{"compound": "cubic YGaF6", "space_group": "Fm-3m", "system": "-1% biaxial strain in the (001) plane", "method": "r2SCAN", "volume [Å³/atom]": 16.4}
{"compound": "3R-tungsten disulfide", "space_group": "R3m", "experiment": "volume = 17.74 Å³/atom (diffraction)", "method": "rVV10", "volume [Å³/atom]": 18.6}
{"compound": "rhombohedral BeHg3TeS3", "space_group": "R3m", "method": "PBEsol", "volume [Å³/atom]": 24.1}
{"compound": "ScRuNiZn", "space_group": "Pmmm", "method": "r2SCAN", "volume [Å³/atom]": 14.0}
{"compound": "PtP2", "space_group": "C2/c", "experiment": "PtP2 (Pa-3): volume = 15.40 Å³/atom (diffraction)", "method": "r2SCAN", "volume [Å³/atom]": 16.9}
{"compound": "tetragonal PtAu", "space_group": "P4/mmm", "system": "3 + 3 superlattice", "method": "LDA", "volume [Å³/atom]": 15.6}
{"compound": "rhombohedral yttrium oxychloride", "experiment": "YOCl (P4/nmm): volume = 16.75 Å³/atom (diffraction)", "method": "LDA", "volume [Å³/atom]": 18.0}
{"compound": "trigonal Sr2Zn3", "space_group": "P-3m1", "method": "r2SCAN", "volume [Å³/atom]": 29.7}
{"compound": "orthorhombic potassium cyanide", "space_group": "Pmmn", "method": "PET-MAD-S 1.6+D3(BJ) (machine-learned potential)", "volume [Å³/atom]": 22.3}
{"compound": "rhombohedral Sr2AuCu", "space_group": "R3m", "method": "PBEsol", "volume [Å³/atom]": 32.2}
{"compound": "tetragonal FeCoS2", "space_group": "P-4m2", "method": "LDA", "volume [Å³/atom]": 14.9}
{"compound": "C54 TiSi2", "space_group": "Fddd", "system": "-0.8% biaxial strain in the (100) plane", "experiment": "unstrained TiSi2 (Fddd): volume = 14.14 Å³/atom (diffraction)", "method": "r2SCAN", "volume [Å³/atom]": 13.8}
{"compound": "Ti2GaSb3", "space_group": "P-4m2", "method": "LAK", "volume [Å³/atom]": 21.0}
{"compound": "tetragonal Y3Rh2Ag", "space_group": "P4/mmm", "method": "PBEsol", "volume [Å³/atom]": 20.6}
{"compound": "cubic ScAgZnAl", "space_group": "F-43m", "system": "+1% biaxial strain in the (001) plane", "method": "MACE-MPA-0 (machine-learned potential)", "volume [Å³/atom]": 17.3}
{"compound": "Cl3F", "space_group": "Cmc21", "method": "PET-MAD-S 1.6+D3(BJ) (machine-learned potential)", "volume [Å³/atom]": 23.9}
{"compound": "orthorhombic HRhS2", "space_group": "Pmn2_1", "system": "+2% biaxial strain in the (010) plane", "method": "r2SCAN+rVV10", "volume [Å³/atom]": 15.9}
{"compound": "hexagonal BiSeBr (bismuth selenobromide)", "space_group": "P6_3mc", "method": "r2SCAN+rVV10", "volume [Å³/atom]": 31.6}
{"compound": "cubic ScCu4Cd", "space_group": "F-43m", "method": "PET-OMAD-S (machine-learned potential)", "volume [Å³/atom]": 14.0}
{"compound": "trigonal HgZn2S2Te", "space_group": "P3m1", "method": "SG4", "volume [Å³/atom]": 23.9}
{"compound": "monoclinic Ba2Rh2Si3Ge3", "space_group": "C2", "method": "PBEsol", "volume [Å³/atom]": 19.7}
{"compound": "tetragonal Y2CoCuC", "space_group": "P4/mmm", "method": "HSE06", "volume [Å³/atom]": 17.4}
{"compound": "rhombohedral NaSbSe2", "space_group": "R-3m", "method": "HSE06", "volume [Å³/atom]": 25.8}
{"compound": "trigonal ZrHfS3Te", "space_group": "P3m1", "method": "vdW-DF2", "volume [Å³/atom]": 27.3}